Calculated properties

We ran PBE+D3(BJ) on a Se dopant on a Cl site in SiPCl in P1, no. 1 (1 of 10 replaced) and found that its calculated largest energy gap near the Fermi level is 0.454 eV and its calculated energy separation between the highest filled and lowest empty states is 0.000 eV. When a neutral Te-site vacancy (next to 3 Bi and 3 Sb) in BiSbTe₃ in P1̄, no. 2 (cell size N_atoms = 30) is calculated with HSE06@PBE, the calculated largest energy gap near the Fermi level is 0.466 eV and the calculated energy separation between the highest filled and lowest empty states is 0.466 eV. We ran DFT (r2SCAN) on an As dopant on a S site (site 1 of 4) in ordered Cd₀.₄Zn₀.₆S₀.₈Se₀.₂ in R3m, no. 160 (6.25% As-doped) (remark: doubtful: the moment doesn't fit the electron count, so bands are partly filled on this k-mesh) and found that its calculated largest energy gap near the Fermi level is 1.031 eV and its calculated energy separation between the highest filled and lowest empty states is 0.000 eV. We ran hybrid DFT (HSE06) on K substituting for Sr in Sr2NiTeO6 in I4/m (1 in 10) (remark: not the ground state) and found that its calculated largest energy gap near the Fermi level is 3.229 eV, its calculated energy separation between the highest filled and lowest empty states is 0.000 eV, its cell spin magnetic moment is 9 μB and its maximum site-projected spin moment is 1.665 μB. Experimentally, undoped Sr2NiTeO6 (C2/m) has a band gap of 3.71 eV (powder, 298 K, diffuse reflectance). When a Te dopant on a Cl site in alpha-BeCl₂ (5% Te-doped) is calculated with DFT (LDA), the calculated largest energy gap near the Fermi level is 3.899 eV and the calculated energy separation between the highest filled and lowest empty states is 0.619 eV. When neutral H in an interstitial position in KMgP in Cmme, no. 67 (-4.5% biaxial strain in the (110) plane of the ordered structure, 24-atom supercell) is calculated with HSE06@PBE (remark: doubtful), the calculated largest energy gap near the Fermi level is 1.097 eV and the cell spin magnetic moment is 1 μB. When Ge3Si5 in R3m is calculated with DFT (PBEsol), the calculated largest energy gap near the Fermi level is 0.448 eV and the calculated energy separation between the highest filled and lowest empty states is 0.448 eV. We ran hybrid DFT (HSE06) on AgCoO₂ in R3̄m, no. 166 and found that its calculated largest energy gap near the Fermi level is 2.612 eV and its calculated energy separation between the highest filled and lowest empty states is 2.612 eV. When Sn3Ge3N8 in C2 is calculated with DFT (r2SCAN), the calculated largest energy gap near the Fermi level is 0.977 eV and the calculated energy separation between the highest filled and lowest empty states is 0.977 eV. We ran vdW-DF-cx on an I dopant on a Se site in ordered W₀.₂₅Mo₀.₇₅Se₀.₅Te₁.₅ in P6̄m2, no. 187 (1 of 6 replaced) and found that its calculated largest energy gap near the Fermi level is 0.323 eV and its calculated energy separation between the highest filled and lowest empty states is 0.000 eV. When an Al dopant on a Mg site (site 2 of 3) in Mg₆ZnS₇ in R3̄m, no. 166 (5.56% Al-doped) is calculated with B3LYP (remark: doubtful), the calculated largest energy gap near the Fermi level is 2.502 eV, the cell spin magnetic moment is 0.499 μB and the maximum site-projected spin moment is 0.049 μB. When ordered Ge₁.₅Si₁.₅N₄ in Pm, no. 6 is calculated with HSEsol, the calculated largest energy gap near the Fermi level is 4.824 eV and the calculated energy separation between the highest filled and lowest empty states is 4.824 eV. We ran GFN1-xTB (tight binding) on a Ga dopant on a Si site (site 2 of 3) in SiC in Imm2, no. 44 (1 of 15 replaced) and found that its calculated largest energy gap near the Fermi level is 0.658 eV and its calculated energy separation between the highest filled and lowest empty states is 0.000 eV. Measurements on undoped SiC (phase not stated) find a band gap of 3.2 eV. When a P dopant on a S site (next to 2 Mg and 2 Zn) in ordered Mg₀.₂₅Zn₀.₇₅S in Pmm2, no. 25 (25% P doping, +3% biaxial strain in the (001) plane) is calculated with RPBE (remark: doubtful), the calculated largest energy gap near the Fermi level is 1.493 eV. Measurements on Mg0.25Zn0.75S (alloy, P63mc) find a band gap of 3.95 eV (film, 300 K, optical transmission). When ordered Ga₀.₅Al₀.₅Sb in Pm, no. 6 is calculated with WC, the calculated largest energy gap near the Fermi level is 0.491 eV and the calculated energy separation between the highest filled and lowest empty states is 0.491 eV. We ran DFT (PBEsol) on a Pb dopant on a Sc site in ScGaZnO₄ in R3m, no. 160 (1 of 4 replaced) and found that its calculated largest energy gap near the Fermi level is 0.848 eV and its calculated energy separation between the highest filled and lowest empty states is 0.000 eV.